First-principles data

Within PET-OMat-S (machine-learned potential), Fe4Al3 in I4/mmm, tetragonal ([001] axis strained uniaxially by +4.5%) is found to have a volume of 13 Å³/atom. LaRu2Cu2C in P4/mmm, tetragonal was studied in HSE06, where its volume equals 15 Å³/atom. In2AlP2As in I-4m2, tetragonal (under an applied pressure of 2 GPa) was studied in r2SCAN, where its volume equals 24 Å³/atom. PbCdSTe in Cm was studied in LDA, where its volume equals 26 Å³/atom. Y2LaNi in P4mm, tetragonal was studied in PET-OMat-S (machine-learned potential), where its volume equals 27 Å³/atom. NbPt3 in I4/mmm, tetragonal was studied in optB88-vdW, where its volume equals 16 Å³/atom. Experimentally, NbPt3 (P21/m) has a volume of 15.35 Å³/atom (diffraction). Within r2SCAN-L, Ge5Si in P3m1, trigonal ([0001] axis strained uniaxially by +0.8%) is found to have a volume of 23 Å³/atom. Within LDA, HfTi2SiC4 in P3m1, trigonal (biaxially strained by -0.8% in the (0001) plane) is found to have a volume of 12 Å³/atom. TiGeO4 in Cmmm (+0.75% uniaxial strain along [001]) was studied in BLYP, where its volume equals 11 Å³/atom. Within MACE-MPA-0 (machine-learned potential), CdZn3TeSe3 in Pm, monoclinic is found to have a volume of 27 Å³/atom. AgGaTe2 in P1 was studied in r2SCAN, where its volume equals 32 Å³/atom. In the lab, AgGaTe2 (I-42d) shows a volume of 29.51 Å³/atom (diffraction). CdI2-type palladium ditelluride was studied in PET-OMAD-S (machine-learned potential), where its volume equals 24 Å³/atom. As measured, it has a volume of 23.90 Å³/atom (113 K, diffraction). CaScZnGa in F-43m was studied in PBEsol, where its volume equals 20 Å³/atom. Within PBEsol, Ba2C2Te in C2/m, monoclinic is found to have a volume of 30 Å³/atom. Within r2SCAN, LaAg2Al2 in I4/mmm, tetragonal is found to have a volume of 22 Å³/atom. Within PBEsol, La2NiZnC in P4/mmm, tetragonal is found to have a volume of 20 Å³/atom.